Calculated properties

Q: What does LDA give for cubic perovskite CsMgCl3 (space group Pm-3m) (at 2 GPa)?
A: The calculated smallest direct gap is 3.949 eV.
Measurements on CsMgCl3 (P63/mmc) at ambient pressure find a band gap of 8.5 eV.

Task: estimate the HSE result for rhombohedral Zn4BeS3Te2 (space group No. 160) (+2% biaxial strain in the (10-10) plane).
Answer: calculated smallest direct gap 1.127 eV, energy relative to the unstrained cell 6.217 meV/atom and mean in-plane stress, positive in tension 2.207 GPa

Q: What does HSE give for ZnSe (space group P3m1) (+3% biaxial strain in the (0001) plane)?
A: The calculated smallest direct gap is 2.135 eV.
Experiment gives unstrained ZnSe (cubic, F-43m) a band gap of 2.8 eV.

Task: estimate the DD-r²SCANH result for orthorhombic AlLuMgO4 (space group No. 74).
Answer: calculated smallest direct gap 6.628 eV

Q: What does GGA-PBEsol give for MgIn2Te4 (space group I-42m)?
A: The calculated smallest direct gap is 0.673 eV.

Task: estimate the vdW-DF3-opt1 result for trigonal Zn6S3Se2Te (space group No. 156) (remark: doubtful: the gap is so narrow that the bands may be crossed or inverted).
Answer: calculated smallest direct gap 0.103 eV

Q: What does HSE give for tetragonal ordered BaS0.25Se0.75 (space group No. 123)?
A: The calculated smallest direct gap is 2.865 eV.

Task: estimate the sX-LDA result for scheelite-type SrMoO4 (space group I41/a).
Answer: calculated smallest direct gap 5.047 eV

Task: estimate the GW (G₀W₀@HSE06) result for trigonal RhAgTl2H6 (space group No. 164).
Answer: calculated smallest direct gap 2.993 eV

Q: What does HSE give for orthorhombic yttrium indate (space group No. 33) (on the lattice of BiInO3)?
A: The calculated smallest direct gap is 3.611 eV.

Q: What does GGA-PBEsol give for Ba2TiPtO6 (space group Fm-3m)?
A: The calculated smallest direct gap is 0.954 eV.

Task: estimate the HSE result for orthorhombic Cd4BeSe3Te2 (space group No. 44) (at 1 GPa).
Answer: calculated smallest direct gap 1.430 eV

Task: estimate the DD-RSH-CAM result for Sr2ZnTe2F2 (space group P-4m2) (+3.6% biaxial strain in the (100) plane).
Answer: calculated smallest direct gap 2.682 eV

Q: What does evGW0@r²SCAN give for monoclinic zinc tungsten oxide (-1.2% uniaxial strain along [001])?
A: The calculated smallest direct gap is 4.976 eV.

Q: What does HSE give for hexagonal LiO (space group P63/mmc) (-0.8% biaxial strain in the (10-10) plane)?
A: The calculated smallest direct gap is 4.276 eV.
When unstrained LiO (P63/mmc) is measured, the optical gap is 3.0 eV (powder, 295 K, UV/Vis diffuse reflectance).

Task: estimate the r²SCAN result for Pb4MgS5 (space group R-3m) (at 1 GPa).
Answer: calculated smallest direct gap 0.885 eV

Task: estimate the r²SCAN result for tetragonal TlBa2SbO6 (space group No. 87).
Answer: calculated smallest direct gap 0.841 eV

Q: What does rMS-RPBEl give for trigonal GaCsPH (space group No. 156)?
A: The calculated smallest direct gap is 1.589 eV.

Task: estimate the HSE result for CdZnHg2STe3 (space group Amm2) (-2.4% biaxial strain in the (001) plane, other dimensions held).
Answer: calculated smallest direct gap 0.753 eV, energy relative to the unstrained cell 12.36 meV/atom and mean in-plane stress, positive in tension -2.672 GPa

Task: estimate the GW (G₀W₀@HSE06) result for rhombohedral perovskite potassium niobium oxide (+2% biaxial strain in the (11-20) plane).
Answer: calculated smallest direct gap 5.263 eV

Q: What does r²SCAN give for tetragonal Al2GaBN4 (space group No. 121)?
A: The calculated smallest direct gap is 3.665 eV.

Task: estimate the DD-PBE0 result for cubic ordered Mg0.75Hg0.25O (space group No. 215).
Answer: calculated smallest direct gap 3.170 eV

Q: What does HSE give for ZnO (space group P3m1)?
A: The calculated smallest direct gap is 2.393 eV.
Measurements on ZnO (adamantine, P63mc) find a band gap of 3.3 eV (300 K).

Task: estimate the evGW@r²SCAN result for rhombohedral ordered Sn0.25Si0.75 (space group No. 160).
Answer: calculated smallest direct gap 1.076 eV